| Compound | Symmetry | System | Functional | Remark | Average volume per atom [Å^3/atom] | experiment |
|---|---|---|---|---|---|---|
| Co3 Fe5 | C2/m, no. 12 | biaxially strained by +1.2% in the (001) plane | DFT-PBEsol | - | 11.1 | - |
| Ga1 Ti1 | P4/nmm, no. 129 | - | SCAN | - | 16.1 | - |
| Mn3AlC | Pm-3m | - | RPBE | - | 11.2 | - |
| α-Ga₂O₃ | R3̄c, no. 167 | - | DFT-PBEsol | - | 9.7 | Ga2O3 (C2/m): volume 10.44 Å³/atom (273 K, diffraction) |
| zinc-blende GaP | - | - | DFT-PBE | - | 20.9 | volume 20.24 Å³/atom (diffraction) |
| Au1 Th1 | Cmcm, no. 63 | biaxially strained by +1% in the (001) plane | DFT-PBEsol | - | 25.3 | - |
| Pb2 S1 Se1 | R3̄m, no. 166 | biaxially strained by +0.5% in the (0001) plane | DFT-r2SCAN | - | 28.2 | - |
| Al2 As1 N1 | Cm, no. 8 | - | DFT-r2SCAN | - | 15.6 | - |
| In1 N2 Sc1 | C2/m, no. 12 | biaxially strained by -1.5% in the (001) plane | PET-MAD-S 1.6 (machine-learned potential) | - | 11.7 | - |
| wurtzite AlP | P6₃mc, no. 186 | - | r²SCAN+D3(BJ) | - | 20.3 | - |
| Ge1 Pd1 Pt1 Si1 | Pmn2₁, no. 31 | - | DFT-PBE | - | 16.0 | - |
| Cr3 Hf1 N5 Zr1 | Imm2, no. 44 | - | PET-OMat-S (machine-learned potential) | - | 10.2 | - |
| Sc3Al2N5 | R-3m | -1.2% biaxial strain in the (0001) plane | DFT-PBEsol | - | 9.8 | - |
| Cd1 S2 Zn1 | P4̄m2, no. 115 | +2% uniaxial deformation along [110] | DFT-PBEsol | - | 21.7 | - |
| Ag2 Au1 K1 O2 | Imm2, no. 44 | - | MACE-MPA-0 (machine-learned potential) | doubtful: it relaxed to a cell whose proportions differ from the given one's by over 8% | 21.0 | - |
| beta-Lu₂Si₂O₇ | - | biaxially strained by +1% in the (010) plane | DFT-PBEsol | - | 12.7 | unstrained Lu2Si2O7 (C2/m): volume 12.51 Å³/atom (293 K, diffraction) |
| O3 Pb1 Zr1 | P4mm, no. 99 | biaxially strained by -0.75% in the (001) plane | DFT (LDA) | - | 13.9 | unstrained O3 Pb1 Zr1 (Pbam): volume 14.25 Å³/atom (300 K, diffraction) |
| Ba1 O6 Sr1 Ti2 | Cm, no. 8 | - | PET-OMat-S (machine-learned potential) | - | 12.9 | - |
| Nb1 O6 Pb2 Sc1 | Amm2, no. 38 | biaxially strained by -1% in the (001) plane | PET-OMAD-S (machine-learned potential) | - | 13.5 | - |
| N2 Si1 Zn1 | P3m1, no. 156 | -1.6% uniaxial deformation along [11̄00] | DFT-PBEsol | - | 10.4 | - |
| As2 Hg1 Pt1 | R3m, no. 160 | - | PW91 | - | 25.6 | - |
| Ga1 In1 O6 Y2 | R3, no. 146 | - | LAK | - | 13.2 | - |
| Ca1 Ga2 | P6₃/mmc, no. 194 | - | DFT-PBE | - | 21.6 | - |
| tetragonal SrTiO₃ | I4/mcm, no. 140 | - | PET-OMAD-S (machine-learned potential) | - | 11.7 | volume 11.84 Å³/atom (diffraction) |